[DFT (PBEsol)] Mg1 Te3 Zn2 (No. 115): computed smallest direct gap = 1.469 eV
[TASK] O3 Zn1 Zr1 (No. 148): computed smallest direct gap = 5.227 eV
[TM] Al1 Ga1 In1 N3 (No. 8), +0.8% (010) biaxial strain: computed smallest direct gap = 1.157 eV
[HSE06 hybrid DFT] Al3 N1 P2 (No. 156), -3% (0001) biaxial strain: computed smallest direct gap = 0.652 eV, energy relative to the unstrained cell = 21.33 meV/atom, mean in-plane stress, positive in tension = -7.150 GPa
[HSE06+D3] Cd3Ga3Te2SeI3 (P31m): computed smallest direct gap = 1.737 eV
[HSE06 hybrid DFT] Ge1 Mg1 O6 Sc2 (No. 164), +1.6% (0001) biaxial strain: computed smallest direct gap = 0.622 eV
[TASK] H3 I1 Si1 (No. 31), under 3 GPa: computed smallest direct gap = 3.970 eV
[GW (G0W0@r2SCAN)] Cs2KRbAu2P2 (Pm), at 2 GPa: computed smallest direct gap = 1.641 eV
[r2SCANh+SOC] Cu2Sc2STe3 (C2), +0.5% biaxial strain in the (100) plane: computed smallest direct gap = 1.078 eV, energy relative to the unstrained cell = 0.353 meV/atom, mean in-plane stress, positive in tension = 0.470 GPa
[SOGGA] ordered Ga0.4Al0.6P0.4Sb0.6 (No. 160), under 3 GPa: computed smallest direct gap = 0.386 eV
[optB88-vdW] Pt2 S4 Se2 Sn1 (No. 156), -3% strain applied along the [1-100] axis: computed smallest direct gap = 0.915 eV
[AM05] zinc-blende CdSe (F-43m), -1.2% biaxial strain in the (110) plane: computed smallest direct gap = 0.508 eV [measured: unstrained CdSe (zincblende, F-43m): band gap = 1.7 eV (300 K)]
[r2SCAN meta-GGA] Be3MgS2Se2 (R3m): computed smallest direct gap = 3.370 eV
[HSEsol] KGaO2 (I-42d): computed smallest direct gap = 4.696 eV
[GLLB-SC] Cd3 Se1 Te5 Zn3 (No. 156), under 2 GPa: computed smallest direct gap = 0.819 eV
[HSE06 hybrid DFT] Mg1 O2 (No. 205), -3% biaxial strain in (001), no Poisson relaxation: computed smallest direct gap = 6.500 eV [measured: Mg1 O2 (Pa-3): optical gap = 4.41 eV (nanostructure, UV-Vis absorption)]